| Crystal | Space group | Theory | Cell volume per atom [Å^3/atom] | experiment |
|---|---|---|---|---|
| chalcopyrite silver gallium disulfide | I-42d | r²SCAN+rVV10 | 21 | volume = 21.15 Å³/atom (diffraction) |
| Ge$_2$Ir | Fm-3m | DFT-r2SCAN | 17 | - |
| Au$_2$Rb$_6$Se | R-3m | r²SCAN+rVV10 | 47 | - |
| Cr$_4$Cu$_3$O$_{12}$Y | Im-3 | r²SCAN+U | 10 | - |
| strontium trisulfide | Aea2 | DFT-HSE06 | 25 | - |
| KGdS2 | R-3m | DFT-r2SCAN | 26 | volume = 26.20 Å³/atom (303 K, diffraction) |
| Sr3Sc4O9 | R3 | DFT-HSE06 | 14 | - |
| Cu$_5$O$_{10}$V$_2$ | P2$_1$/c | r²SCAN+U | 12 | volume = 11.50 Å³/atom (diffraction) |
| Fe$_2$Ga$_3$Mn$_4$ | I4/mmm | DFT-r2SCAN | 14 | - |
| defect chalcopyrite ZnGa2Te4 | I-4 | r²SCAN+rVV10 | 30 | - |
| ClF$_4$Na | I4/mcm | DFT-r2SCAN | 13 | - |
| HOSm | F-43m | DFT-r2SCAN | 13 | - |